Co2 Rh1 Ta1 in P4/mmm by PBEsol => mean atomic volume 13 Å³ per atom
Al1 Ga1 N2 in P4/mmm, +1.5% uniaxial deformation along [110] by PBEsol on HSE06 bands+SOC => directionally averaged electron mobility at room temperature 884.8 cm²/Vs, μ$_e$ along the stress axis at room temperature 763.5 cm²/Vs, average μ$_e$ perpendicular to the stress direction at room temperature 945.5 cm²/Vs [lab value: Al0.5Ga0.5N (alloy, P63mc): electron mobility = 74 cm²/(V s) (film, 4.4e+18 carriers per cm³, n-type, Si-In co-doped)]
AlB2-type titanium diboride by PBEsol => crystal density 4.595 g/cm³, average nearest-neighbor distance 1.948 angstrom, cell parameter a 3.017 angstrom, lattice parameter c 3.185 angstrom, average nearest-neighbor distance at the 12-coordinate Ti site 2.360 angstrom [lab value: density = 4.5 g/cm³ (pore-free), a = 3.032, c = 3.231 Å (hexagonal)]
As1 B3 N2 in I$\bar{4}$m2 by GFN1-xTB (tight binding) => conduction-band effective mass 1.08 mₑ
vacancy-ordered double perovskite cesium hexachlorostannate, biaxially strained by -0.5% in the (001) plane by PBEsol => lowest zone-centre optic mode frequency (negative when imaginary) 46.26 cm^-1
C40 CrSi2 in P6222 by PBEsol (remark: without LO-TO splitting) => highest optical phonon frequency at Γ 483 cm^-1 [lab value: highest zone-centre phonon = 456 cm⁻¹ (the highest Raman-active mode, at 295 K, by Raman spectroscopy, on a single crystal)]
rock-salt barium sulfide in Fm$\bar{3}$m, biaxially strained by +1.5% in the (111) plane by revPBE => conduction-band effective mass 0.46 mₑ
Al2 Ge2 La1 in P$\bar{3}$m1 by r2SCAN => c-axis resistivity–mean free path product 75.46 10⁻¹⁶ Ω m²